* Sn4Au4Hf3 (I-42m): DFT-r2SCAN net spin moment 0.00 μB per atom
* ZnCa2Ge2O7 (P-42_1m): DD-r²SCANH with spin-orbit coupling excess of the smallest direct bandgap over the fundamental bandgap at the DD-r2SCANH level 0.00 eV
* Nb12Si11B (Amm2): DFT-PBEsol ΔE_f -0.64 eV per atom
* (010) Ni2WTa3 surface (Fmm2), no spin: DFT-r2SCAN specific surface energy 3.04 J/m^2
* MgAl4O2N4H2 (P-3m1): r²SCAN+rVV10 net spin moment 0.00 μB per atom
* Zn3K3As2P (Cmcm): DFT-r2SCAN net spin moment 0.00 μB per atom
* PtB (P63/mmc): DFT-r2SCAN ρ 15.54 g cm⁻³, E_coh 5.84 eV per atom, DOS at E_F 0.425 per eV per atom; vs experimental value: density = 17.253 g/cm³ (X-ray)
* Sn2Ba2AsP3 (Fmm2): r²SCANh calculated band gap 0.70 eV
* GeSiSb2As2 (Pbam), H interstitial: r²SCAN+rVV10, against HSE06's band edges donor transition level below the conduction band minimum 0.36 eV, acceptor level above the VBM 0.59 eV, trap depth of the deepest defect level, relative to the nearest band edge 0.36 eV, ΔE_form(H_i, q = +1) at the VBM 1.08 eV
* L12 PdNi3: DFT-r2SCAN maximum atomic magnetic moment μ_max 0.88 μB, saturation magnetization 0.67 T, absolute DOS spin polarization at E_F 78 %, ferromagnetic stabilization energy relative to the lowest competing magnetic order 89 meV per magnetic atom; vs experimental value: Ni0.75Pd0.25 (alloy, Fm-3m): saturation moment per atom = 0.59 μB
* TaSbO4 (Cc): DFT-r2SCAN ΔE_f -2.42 eV per atom
* (001) ThYSi2 surface (Pmma): RPBE RPBE adsorption energy of N -1.28 eV
* Al4RuFe (F222): DFT-r2SCAN modulus of elasticity in shear 95 GPa, modulus of elasticity 233 GPa
* Cu2SrO2 (I4_1/amd): DFT-HSE06 calculated band gap 3.19 eV; vs experimental value: band gap = 3.3 eV (tetragonal, direct)
* Ta3B2C2 (P-6m2): DFT-r2SCAN ρ 13.64 g cm⁻³, energy above the lowest-energy combination of other phases 57 meV per atom, E_coh 8.02 eV per atom, DOS at E_F 0.37 per eV per atom
* Pt2Ni2H (R-3m): DFT-r2SCAN modulus of elasticity in shear 86 GPa, modulus of elasticity 231 GPa